DFT (LDA) gives In2GaAl3As6 (P3m1) (remark: doubtful: the gap is so narrow that the bands may be crossed or inverted) a calculated bandgap energy of 0.09 eV. HSE06@PBE predicts that HfSnGe3SiN8 (Pm) has a calculated bandgap energy of 2.62 eV. DFT-PBEsol gives rutile titanium dioxide ((001) plane strained biaxially by +2.4%) a calculated bandgap energy of 1.89 eV. Experiment gives unstrained TiO2 (rutile, P42/mnm) a band gap of 3.1 eV. BLYP gives PbRu2ZrO6 (P4/mmm) a calculated bandgap energy of 0.00 eV. DFT-PBE predicts that a 2D slab of SnWS3Se has a calculated bandgap energy of 0.00 eV. HSE06@PBE gives OsSnS (Pmn2_1) a calculated bandgap energy of 0.94 eV. DFT-HSE06 predicts that PbSnI4 (R-3m) ((0001) plane strained biaxially by +0.5%) has a calculated bandgap energy of 2.53 eV. DFT (LDA) gives ordered Cd0.75Zn0.25Se (Pm) (uniaxial [100] strain of +2.4%, laterally clamped) a calculated bandgap energy of 0.38 eV. DFT-r2SCAN gives Tl2WCl6 (Fm-3m) a calculated bandgap energy of 0.00 eV. HSE06@PBE gives α-cadmium sulfate (Pmn2_1) ((100) plane strained biaxially by +1%) a calculated bandgap energy of 4.89 eV. DFT-PBE gives shandite-type Ni3Sn2S2 (at 5 GPa) a calculated bandgap energy of 0.00 eV. In the lab, Ni3Sn2S2 (R-3m) at ambient pressure shows a band gap of 0 eV (metallic, no gap). DFT-HSE06 predicts that Cu6Hg3As4S12 (R3) (uniaxial strain ε = +1% along [0001]) has a calculated bandgap energy of 1.16 eV.